Computed values

* Ti3IrCuIn3 intermetallic [P-6, #174]: HSE06 theoretical band gap 0.00 eV
* WTiMo2Te8 [Pmm2], at 1 GPa: LDA theoretical band gap 0.00 eV
* lithium thallium bromide Li3Tl2Br5 [C2/m, #12], +1% biaxial strain in the (001) plane, other dimensions held: HSE06 theoretical band gap 4.01 eV
* Ti4CN3 [Pmmm, #47]: HSE06 theoretical band gap 0.00 eV
* yttrium silver sulfide YAgS2 [P-421m, #113], on the lattice of YAgSe2: r2SCAN+D3(BJ) theoretical band gap 1.64 eV
* Ba3SiS4O [R3m, #160], on the lattice of Ba3GeS4O: HSE06 theoretical band gap 3.94 eV
* magnesium mercury zinc telluride Mg2HgZn3Te6 [P3m1, #156]: PBEsol0 theoretical band gap 1.99 eV
* Zr4RuCu [Cmmm], +1% biaxial strain in the (100) plane: MS0 theoretical band gap 0.00 eV
* SrCaAu2P2 [P-3m1], on the lattice of SrCaAg2P2: r2SCAN theoretical band gap 0.00 eV
* PtPd3Ge2Si2 [Amm2, #38]: HISS+SOC theoretical band gap 0.00 eV
* ordered GaAs0.5P0.5 [P-4m2, #115], 3 + 3 superlattice: r2SCAN theoretical band gap 1.56 eV [expt.: GaAs0.5P0.5 (alloy, F-43m): band gap 2.0 eV (300 K)]
* HfPdAgGa intermetallic [F-43m, #216], on the lattice of HfPdCuGa: HSE06 theoretical band gap 0.00 eV